* ThNa$_2$Br$_3$Cl$_3$ in P31m: HSE06+D3(BJ) bulk modulus K 15 GPa
* Hf4AuGaN2 in P-6m2: HSE06 hybrid DFT (remark: doubtful: it includes the strain energy of another functional's geometry) ΔE$_f$ -1.1 eV atom⁻¹
* ordered Zn$_{1.5}$Cd$_{0.5}$As$_2$O$_7$ in P1: DFT (PBEsol) ε(0) 14
* Ga$_2$Au$_2$Ba in I4/mmm: PET-OMat-S (machine-learned potential) ΔE$_f$ -0.6 eV atom⁻¹
* CdCN$_2$ (cadmium carbodiimide) in R$\bar{3}$m: DFT (PBEsol) mean atomic volume 13 Å3/atom; vs experimental value: volume 13.10 Å³/atom (diffraction)
* V$_3$TiO$_6$ in R3: MACE-MPA-0 (machine-learned potential) (remark: without LO-TO splitting) highest-frequency Γ mode without LO–TO splitting 546 cm⁻¹
* W2Nb in Cmcm, +1.2% biaxial strain in the (100) plane: HSE06 hybrid DFT electronic DOS in a window of about ±0.2 eV centered on the Fermi energy 0.374 states/eV per atom, E(ε) − E(0) 7.131 meV/atom, avg. in-plane stress (+ = tension) 5.894 GPa
* Pd2AuZn3 in P4/mmm, at 2.5 GPa: DFT (PBEsol) mean atomic volume 14 Å3/atom
* Zn2Ge2P3As in C2: r2SCAN meta-GGA mean atomic volume 21 Å3/atom
* Mn$_2$Ni$_3$Co in P3m1: HSEsol (remark: doubtful: the cell isn't fully relaxed) magnetic moment 2.0 μB/atom
* Ni2GeSi in Pmc21: HSE06 hybrid DFT ΔE$_f$ -0.4 eV atom⁻¹
* CdPbO3 in R-3: DFT (PBEsol) mean atomic volume 14 Å3/atom
* ordered Hf$_{0.8}$Zr$_{0.2}$ in I4/m, using the Sc$_4$Zr cell parameters: DFT (PBEsol) basal-plane ρ$_e$-ph at 300 K 50.49 micro-ohm cm, phonon contribution to the c-axis resistivity at 300 K 59.89 micro-ohm cm, electron-phonon coupling parameter 1.189, electron mean free path at 300 K 1.715 nm
* AuAg$_2$Y$_2$Ca in I4mm: OFR2 electronic DOS in a window of about ±0.4 eV centered on the Fermi energy 0.653 states/eV per atom
* ZnPdSc$_2$ in Immm: DFT (PBEsol) electronic DOS in a window of about ±0.4 eV centered on the Fermi energy 0.737 states/eV per atom
* Ti3Pd5 in P4/mmm, +3% biaxial strain in the (001) plane, other dimensions held: PBEsol+DMFT long-time d-shell moment in the paramagnet (maximum over sites) 0.199 μ_B, largest equal-time local magnetic moment of any d shell 1.616 μ_B, quasiparticle mass enhancement 1.200
* BaLi$_2$Te$_2$ in I4/mmm: DFT (PBEsol) (remark: doubtful) electron effective mass m* 0.36 m_0
* TiIrGeSi in P4mm: DFT (PBEsol) mean atomic volume 14 Å3/atom
* MgBa$_2$SbO$_6$ in Fm$\bar{3}$m: r2SCAN+D3(BJ) ΔE$_f$ -2.5 eV atom⁻¹
* NbIO$_4$F$_2$ in P1: SCAN+rVV10 (remark: doubtful) harmonic average of the effective mass of holes over crystal directions 1.316 m_0
* Li4Zr2Se3S3 in Cm: DFT (PBEsol) (remark: doubtful) electron effective mass m* 0.72 m_0
* VZrHfN$_3$ in P3m1: PET-OMat-S (machine-learned potential) (remark: not the ground state) Voigt–Reuss–Hill shear modulus 131.6 GPa, Young's modulus (Voigt–Reuss–Hill average) 332.2 GPa, elastic tensor component C$_{11}$ 384.4 GPa, elastic tensor component C$_{12}$ 139.7 GPa, elastic tensor component C$_{13}$ 165.3 GPa, elastic tensor component C$_{33}$ 384.6 GPa
* ordered Zn$_{0.25}$Cd$_{0.25}$Hg$_{0.5}$Se$_{0.25}$Te$_{0.75}$ in Pmm2: HSE06 hybrid DFT mean atomic volume 32 Å3/atom
* ordered MoS$_{0.5}$SeTe$_{0.5}$ in R3m, (0001) in-plane biaxial strain of +2.4%: MACE-MPA-0+D3(BJ) (machine-learned potential) mean atomic volume 21 Å3/atom
* ordered Hf$_{0.5}$Zr$_{0.5}$SiO$_4$ in I$\bar{4}$, (001) in-plane biaxial strain of +2.4%: HSE06+BSE binding energy of the first direct exciton 0.930 eV, spectral position of the lowest-energy bright exciton 5.088 eV, 589 nm refractive index with excitonic contributions included 2.103
* YInS3 in Cmc21: r2SCAN+D3(BJ) electron effective mass m* 0.44 m_0
* zinc-blende Si$_{0.5}$Ge$_{0.5}$: HSE06 hybrid DFT calculated energy gap 1.1 eV; vs experimental value: Si0.5Ge0.5 (alloy, amorphous): optical gap 1.45 eV (film, hydrogenated a-Si,Ge:H, about 50 at.% Ge, glow discharge, Tauc plot)
* Ga$_2$TiMg in P4/mmm, using the MgZrGa$_2$ cell parameters: HSE06 hybrid DFT calculated energy gap 0.0 eV
* HgNa$_2$BrCl$_3$ in Amm2: DFT (PBEsol) mean atomic volume 26 Å3/atom
* Os$_3$Ti$_2$P$_2$ in R3m: PET-OMat-S (machine-learned potential) (remark: without LO-TO splitting) highest-frequency Γ mode without LO–TO splitting 323 cm⁻¹
* GaZnSc$_2$ in P4/mmm: SG4 mean atomic volume 18 Å3/atom
* GeAlSbSe in P3m1: SevenNet-l3i5+D3(BJ) (machine-learned potential) bulk modulus K 16 GPa